First-principles data

crystal & space group & system & method & atomic volume [Å^3/atom] & measured \\
\hline
Fe3 Si1 Sn1 & R3m & (0001) biaxial strain, ε = +1% & PET-OMat-S (machine-learned potential) & 14.6 & - \\
As1 Na1 Zn1 & P4/nmm & (001) biaxial strain, ε = +0.75% & r²SCAN & 20.4 & - \\
elemental selenium (Se) & R$\bar{3}$ & - & r2SCAN+D3(BJ) & 27.3 & volume = 27.51 Å³/atom (diffraction) \\
Ca4PBiO & I4mm & - & PET-MAD-S 1.6 (machine-learned potential) & 24.3 & - \\